Simulation summary

compound  symmetry  system  theory  result  lab value
CFK3O3  R-3c, rhombohedral  -  DFT (PBE)  unit cell dimension a 7.584 Å; lattice parameter c 16.45 Å  a = 7.418, c = 16.392 Å (diffraction)
2H-CSi  P6_3mc, hexagonal  -  DFT (PBE)  unit cell dimension a 3.092 Å; lattice parameter c 5.074 Å; density ρ 3.170 g cm⁻³; average nearest-neighbor distance 1.893 Å; mean interatomic distance between silicon and its 4 nearest neighbouring atoms 1.896 Å  a = 3.08, c = 5.05 Å (2H (wurtzite)), density 3.2 g/cm³ (2H wurtzite, single crystal, X-ray density, X-ray diffraction)
AlGaP2  P3m1, trigonal  -  DFT (PBEsol)  unit cell dimension a 3.846 Å; lattice parameter c 19.00 Å  -
ilmenite-type O3TiZn  -  -  DFT (PBEsol)  unit cell dimension a 5.064 Å; lattice parameter c 13.83 Å; density ρ 5.233 g cm⁻³; average nearest-neighbor distance 1.899 Å; shortest interatomic distance 1.870 Å  a = 5.08, c = 13.933 Å (ilmenite), density 5.12 g/cm³ (298 K)
I2Li4PbSe2  P4/mmm, tetragonal  -  DFT (PBE)  unit cell dimension a 4.721 Å; lattice parameter c 11.49 Å  -
GePdPt  P1, triclinic  silicon replacing germanium (site 1 of 3), substitution level 1/9  r2SCAN meta-GGA  unit cell dimension a 3.635 Å; b 6.541 Å; lattice parameter c 6.599 Å; mean distance between the dopant and its 9 nearest neighbours 2.571 Å; change in cell volume per atom -0.501 %  -
Cd6Se5Te  R3, rhombohedral  -  DFT-LDA  unit cell dimension a 7.461 Å; lattice parameter c 21.12 Å  -
L12 Ni3Pt  Pm-3m, cubic  cobalt replacing platinum, substitution level 1/8  DFT (PBE)  unit cell dimension a 3.637 Å; mean distance between the dopant and its 12 nearest neighbours 2.523 Å; change in cell volume per atom -1.265 %  -
Li2NbS6Ta  R3, rhombohedral  -  DFT (PBE)  unit cell dimension a 6.320 Å; lattice parameter c 16.91 Å; density ρ 4.089 g cm⁻³; average nearest-neighbor distance 2.375 Å; mean interatomic distance between lithium and its 6 nearest neighbouring atoms 2.595 Å  -
NTiZr  Cmmm, orthorhombic  -  DFT (PBE)  unit cell dimension a 7.033 Å; b 7.675 Å; lattice parameter c 3.177 Å  -
α-cristobalite GeO2  P4_12_12, tetragonal  -  DFT (PBEsol)  unit cell dimension a 4.978 Å; lattice parameter c 7.184 Å  a = 4.99, c = 7.06 Å (α-cristobalite type)
CN2Zr3  Immm, orthorhombic  -  DFT (PBEsol)  unit cell dimension a 3.248 Å; b 4.587 Å; lattice parameter c 9.749 Å; density ρ 7.172 g cm⁻³; average nearest-neighbor distance 2.288 Å; shortest interatomic distance 2.287 Å  -